formula & symmetry & system & theory & remark & result & expt. \\
\hline
BaGeF$_6$ & R$\bar{3}$, #148 & - & DFT (PBEsol) & doubtful & lattice constant a 5.461 Å; lattice constant c 15.03 Å & - \\
Ag$_4$Au$_2$TaNbS$_8$ & P$\bar{4}$m2, #115 & (001)-plane biaxial strain: -3% & HSE06 hybrid DFT & - & calculated band gap 2.2 eV & - \\
Cs2SeF2Br2Cl2 & Fmmm & - & DFT-LDA & - & volume 27 Å³ per atom & - \\
MgScIrNi & F$\bar{4}$3m, #216 & - & DFT-LDA & - & density of states within about 0.2 eV of the Fermi level 0.340 states/eV per atom; mean Fermi velocity 4.316 10⁵ m/s & - \\
In3AlSb3As & Cm & -1.5% uniaxial strain along [100] & B3PW91 & - & calculated smallest direct gap 0.897 eV & - \\
CaAl$_2$Ge$_2$ & C2/m, #12 & - & HSE06 hybrid DFT & - & volume 22 Å³ per atom & CaAl2Ge2 (P-3m1): volume = 21.68 Å³/atom (293 K, diffraction) \\
Zr$_3$TiFe$_2$Al$_6$ & R3m, #160 & - & PET-OMat-S (machine-learned potential) & - & transverse speed of sound in a polycrystal 3.714 km/s; elastic Debye temperature 482.8 K & - \\
Al$_2$Si$_2$S$_3$O$_3$ & P1, #1 & - & r2SCAN meta-GGA & doubtful: the cell and its end members may not have kept one structure & energy of mixing from AlSiO3 and AlSiS3 in the P-31m structure 119.5 meV/atom & - \\